ordered IrSi0.25Ge0.75 [Cm, no. 8]
functional: DFT-PBE
volume per atom: 16 Å3/atom

InGaPSb [R3m]
functional: SevenNet-l3i5 (machine-learned potential)
volume per atom: 28 Å3/atom

ordered Hf0.25Zr0.75C [P-43m, no. 215]
functional: DFT-PBE
volume per atom: 16 Å3/atom

ordered Sc0.8In0.2N [Immm, no. 71]
functional: DFT-PBEsol
volume per atom: 11 Å3/atom

ordered Hf0.25Ti0.75O2 [P2/m, no. 10], -0.5% isotropic strain within the (001) plane
functional: DFT-PBEsol
volume per atom: 11 Å3/atom

α-cristobalite SiO2 [P41212]
functional: revPBE
volume per atom: 16 Å3/atom
measured: volume 14.11 Å³/atom (10 K, diffraction)

KAgTe [P4/nmm, no. 129], uniaxially strained by +0.5% along [100]
functional: PET-MAD-S 1.6+D3(BJ) (machine-learned potential)
volume per atom: 29 Å3/atom

wurtzite Si0.5Ge0.5
functional: DFT (r2SCAN)
volume per atom: 21 Å3/atom

Li [Im-3m, no. 229]
functional: DFT-PBE
volume per atom: 20 Å3/atom
measured: volume 21.05 Å³/atom (20 K, diffraction)

Co9Cu5 [P3m1, no. 156]
functional: DFT-PBEsol
volume per atom: 11 Å3/atom

TlAlPAs [R3m, no. 160]
functional: PBEsol+D3(BJ)
volume per atom: 24 Å3/atom

In4AlAs5 [R3m]
functional: SevenNet-l3i5 (machine-learned potential)
volume per atom: 28 Å3/atom

LiZnP [F-43m, no. 216]
functional: revPBE
volume per atom: 16 Å3/atom
measured: volume 16.08 Å³/atom (diffraction)

Bi2O2Se [I4/mmm, no. 139], uniaxially strained by +3% along [001]
functional: PBE+D3(BJ)
volume per atom: 19 Å3/atom
measured: unstrained Bi2O2Se (I4/mmm): volume 18.49 Å³/atom (diffraction)

CaF2-type CoSi2, uniaxially strained by -3% along [111]
functional: DFT (r2SCAN)
volume per atom: 12 Å3/atom
measured: unstrained CoSi2 (Fm-3m): volume 12.87 Å³/atom (diffraction)

AgCu2Pt [F-43m, no. 216], external pressure of 6 GPa
functional: PET-OMat-S (machine-learned potential)
volume per atom: 14 Å3/atom

NbW [Pm-3m]
functional: DFT-PBEsol
volume per atom: 16 Å3/atom

SnSiO4 [Cmmm], +1% uniaxial strain along [001]
functional: rigid-ion Morse (force field)
volume per atom: 10 Å3/atom

NiPdSi2 [P2_1/m, no. 11]
functional: SevenNet-l3i5 (machine-learned potential)
volume per atom: 14 Å3/atom

Cd6HgSeTe6 [Cm, no. 8]
functional: PET-OMAD-S (machine-learned potential)
volume per atom: 33 Å3/atom

K2As2SnS6 [P-3, no. 147], uniaxially strained by +1.5% along [11-20]
functional: PET-OMat-S (machine-learned potential)
volume per atom: 27 Å3/atom
measured: unstrained K2As2SnS6 (P-3): volume 25.59 Å³/atom (293 K, diffraction)

Ga3PAs2 [P6_3mc, no. 186]
functional: DFT-PBEsol
volume per atom: 22 Å3/atom

Ge2STe [Pm], -1.6% biaxial strain in the (100) plane
functional: DFT-PBE
volume per atom: 26 Å3/atom

ordered Hf0.5Zr0.5O2 [Cmmm, no. 65], uniaxially strained by -1.6% along [001]
functional: DFT-PBEsol
volume per atom: 12 Å3/atom